KNaSrCaCl6 [R3] by CAM-B3LYP -> calculated direct band gap 9.577 eV
Y2Si2O7 [Fd-3m], -1% uniaxial strain along [110] by mTASK -> calculated direct band gap 6.974 eV
scheelite strontium tungsten oxide [I4₁/a], +4.5% shear deformation between [001] and [100] by evGW0@PBEsol -> calculated direct band gap 7.080 eV
Rb₄TeSSe₄ [Cm], +1.6% (100) biaxial strain by GGA-PBEsol -> calculated direct band gap 0.820 eV
C₁₀H₈N₂S [P1̄], pressure: 3 GPa by DFT-LDA -> calculated direct band gap 2.860 eV
scheelite lutetium orthoniobate, +0.8% (001) biaxial strain by HSE -> calculated direct band gap 5.564 eV, total energy per atom referenced to zero strain 1.588 meV per atom, half-trace of the in-plane stress tensor (compression negative) 2.799 GPa
CaH₂ (calcium dihydride) [Fm3̄m], +0.5% (001) biaxial strain by LAK -> calculated direct band gap 3.708 eV
Sn₃PtS₇Te [R3m], +1% strain applied along the [0001] axis by r²SCAN -> calculated direct band gap 0.647 eV
NiAs-type MgTe [P63/mmc] by HSE -> calculated direct band gap 2.711 eV; vs measured: MgTe (F-43m): band gap 3.6 eV
InGa₃Al₂As₂Sb₄ [P1] by GGA-PBEsol -> calculated direct band gap 0.257 eV
C₃₈H₂₂ [P2₁/c] by SCC-DFTB+LJ (tight binding) -> calculated direct band gap 1.757 eV
SrPb₄Te₂Se₃ [Cm], keeping the CaPb₄Te₂Se₃ lattice by WC -> calculated direct band gap 1.056 eV
IrSiP [Pmn2₁], +1.5% (010) biaxial strain by optB88-vdW (remark: doubtful: the gap is so narrow that the bands may be crossed or inverted) -> calculated direct band gap 0.643 eV
Ta₂NbSbO₁₀ [Pm] by PBE0@PBE -> calculated direct band gap 4.634 eV
PbTaNbV₂O₁₁ [R3m], +1% (0001) biaxial strain by HSE -> calculated direct band gap 3.853 eV
ZrSn2S4Se2 [C2/m] by HLE17 -> calculated direct band gap 0.855 eV
CS₂ (carbon bisulfide) [P4₂/mnm], pressure: 2 GPa by HSE06+D3 -> calculated direct band gap 3.519 eV
Mg2GaAl3O8 [R3m], +1.2% biaxial strain in the (10-10) plane by DD-RSH-CAM -> calculated direct band gap 7.216 eV
La₂BiAlO₆ [I4/m] by SCAN+rVV10 -> calculated direct band gap 3.033 eV
scheelite-type zirconium orthogermanate, +6.75% shear deformation between [100] and [001] by HSE -> calculated direct band gap 5.887 eV, total energy per atom referenced to zero strain 12.08 meV per atom, shear stress τ 5.440 GPa
SrTaNO₂ [Ima2], -1.5% (001) biaxial strain by LAK -> calculated direct band gap 1.538 eV; vs measured: unstrained SrTaNO2 (I4/mcm): optical gap 2.1 eV (powder, diffuse reflectance onset)
Hf₃ZrS₈ [R3̄m] by r2SCAN+D3(BJ) -> calculated direct band gap 1.257 eV
Pb4Mg2Se5Te [P-3m1], +2.4% biaxial strain in the (11-20) plane, other dimensions held by HSE -> calculated direct band gap 1.046 eV, mh* (harmonic average over directions) 0.189 m0, total energy per atom referenced to zero strain 11.30 meV per atom, half-trace of the in-plane stress tensor (compression negative) 2.581 GPa
Na2SrSiSe4 [I-42m] by HSE12s -> calculated direct band gap 3.347 eV